GGA-PBEsol run on FeCoPt (Imm2), -1% uniaxial strain along [010] finished: first-shell Pt bond distance (max.) = 2.640 Å, ⟨ε_⊥⟩ = 0.422 %
PBE0 run on HfSSe (P3m1), -3% biaxial strain in the (0001) plane finished: calculated electronic band gap = 1.37 eV
PET-OMat-S (machine-learned potential) run on fluorite cadmium fluoride, -1% biaxial strain parallel to (111) finished: average volume per atom = 13.7 Å³ per atom; vs expt.: unstrained CdF2 (Fm-3m): volume = 13.03 Å³/atom (diffraction)
PW91 run on B2 iron monoaluminide finished: N(E) within ~0.2 eV of E_F = 1.116 states/eV per atom, average Fermi velocity = 3.096 10⁵ m/s, spin polarisation of the electronic states near the Fermi level = -72.64 %, G_H = 100.1 GPa, E_Hill = 252.8 GPa, c11 = 260.2 GPa; vs expt.: Young's modulus = 260 GPa
PW91 run on GaBBi2 (#115), at 4 GPa finished: N(E) within ~0.2 eV of E_F = 0.102 states/eV per atom
GGA-PBE run on Pb3Sn2S2Se3 (#160), -1.5% biaxial strain parallel to (001) finished: E(ε) − E(0) = 3.606 meV atom⁻¹, average in-plane stress (tensile positive) = -1.153 GPa
GGA-PBE run on Mn2Ni3Sb (#164) finished: average volume per atom = 13.4 Å³ per atom
GGA-PBEsol run on RhCo6Ni (#6) finished: N(E) within ~0.2 eV of E_F = 1.186 states/eV per atom, spin polarisation of the electronic states near the Fermi level = -57.72 %, highest spin magnetic moment among all atomic sites = 1.710 μ_B
GGA-PBEsol run on PbSnS2 (#8), -4.5% biaxial strain parallel to (010) finished: E(ε) − E(0) = 37.67 meV atom⁻¹, average in-plane stress (tensile positive) = -5.665 GPa
GGA-PBEsol run on silicon dicarbide (#164), biaxially strained by +1% in the (0001) plane, cell otherwise fixed finished: frequency of the lowest Γ-point optical mode (negative values denote imaginary frequencies) = 199.4 cm-1
GGA-PBEsol run on Pb2SiSe4 (P21/c), +0.75% biaxial strain in the (001) plane finished: electron effective mass = 0.42 m_e
GGA-PBE run on HfZrNbN3 (#156) finished: average volume per atom = 11.6 Å³ per atom